compound	symmetry	case	theory	V/N [Å^3/atom]	experiment
CsV2O5	P4/nmm	-	r2SCAN+U	19.8	CsV2O5 (P21/c): volume 16.89 Å³/atom (diffraction)
BaEr2CoO5	Immm	-	DFT (PBE)	13.6	volume 13.67 Å³/atom (diffraction)
CaEu2F6	P-62m	-	r2SCAN meta-GGA	13.6	-
K6CuSi2O8	P-1	-	r2SCAN meta-GGA	16.9	-
Al2Se3	Cmc21	-	HSE06 hybrid DFT	24.9	Al2Se3 (Cc): volume 24.63 Å³/atom (diffraction)
galena (lead sulfide)	-	-	r2SCAN meta-GGA	26.6	volume 25.86 Å³/atom (120 K, diffraction)
Pt2C2O2Cl3	P-1	-	r2SCAN+D4	20.2	-
V3Os3Be2	R32	-	r2SCAN meta-GGA	12.3	-
Co2OCl2	Fddd	-	r2SCAN+U+rVV10	16.1	-
Co3MnF12	P-1	-	HSE06 hybrid DFT	12.9	-
sodium trititanate	P2_1/m	-	r2SCAN+rVV10	11.9	volume 12.16 Å³/atom (diffraction)
EuMn2Si2	I4/mmm	-	r2SCAN meta-GGA	17.9	-
scandium monogermanide	Pm-3m	-	DFT (PBE)	19.5	-
CePt5Al2	I4/mmm	-	r2SCAN meta-GGA	16.3	-
rubidium hexafluorohafnate	Fm-3m	-	r2SCAN+U	18.9	Rb2HfF6 (P-3m1): volume 17.43 Å³/atom (diffraction)
Cs6InSb3	P21/m	-	DFT (PBE)	48.8	-
Fr2UNpO6	Fm-3m	-	r2SCAN+U	17.2	-
Ba2La2Co4O11	Pmmm	-	r2SCAN meta-GGA	12.7	-
ZnGeF6	R-3	-	HSE06 hybrid DFT	12.6	-
TaPb6SnSe2	P-3m1	-	r2SCAN meta-GGA	28.1	-
Cs2NaP7	P1	-	HSEsol	29.0	-
Ba2CdAu2O6	P2/m	spin-unpolarized	r2SCAN+rVV10	17.8	-
Ti2GeO6	C2	-	r2SCAN meta-GGA	21.9	-
Li5Cu2C12	P-6m2	-	DFT (PBE)	10.9	-
La2Pt6Au	R-3m	-	r2SCAN meta-GGA	19.4	-
ordered Mg0.75Zn0.25Se	I-42m	-	HSEsol	25.0	-
Ta3Cr3BP2	P-62m	-	r2SCAN meta-GGA	12.5	-
Ac2MgO4	I4/mmm	-	HSE06 hybrid DFT	16.0	-
TlWCl5	C2/m	-	r2SCAN meta-GGA	26.8	-
RbAl2I7	I41	-	DFT (PBE)	92.0	-
CaCuN	P4_2/mmc	-	r2SCAN meta-GGA	15.1	-
ordered Rb0.5Li0.5AlSe2	Cc	-	HSEsol	26.7	-